Cs2MgGe3Se8 (P212121): theory against experiment

Band gap: calculated: LAK, on the r2SCAN+rVV10 structure 2.15 eV; PBEsol-1/2, on the r2SCAN+rVV10 structure 2.20 eV; r2SCAN+D4 1.94 eV; G₀W₀@r2SCAN, on the r2SCAN+rVV10 structure 3.07 eV; HSE06 2.64 eV; PBE 1.54 eV; MS2 2.11 eV; PBE0 3.34 eV; HSE06 with spin-orbit coupling, on the r2SCAN+rVV10 structure 2.44 eV; LDA 1.27 eV; G₀W₀@HSE06, on the r2SCAN+rVV10 structure 3.29 eV; revTPSS 1.84 eV; PBEsol 1.46 eV; r2SCAN 1.96 eV | experiment: 2.04 eV (orthorhombic)
Volume: calculated: HSE06 34.29 Å³/atom; rev-vdW-DF2 30.9 Å³/atom; PBE0 34.17 Å³/atom; rVV10 31.36 Å³/atom; PBEsol 30.76 Å³/atom; AM05 34.26 Å³/atom; BEEF-vdW 35.14 Å³/atom; PBE+D3 30.49 Å³/atom; optB88-vdW 31.24 Å³/atom; r2SCAN 32.69 Å³/atom; PBE 34.97 Å³/atom; vdW-DF3-opt2 30.38 Å³/atom; LDA 28.37 Å³/atom; r2SCAN-L 32.34 Å³/atom | experiment: 30.95 Å³/atom (293 K, diffraction)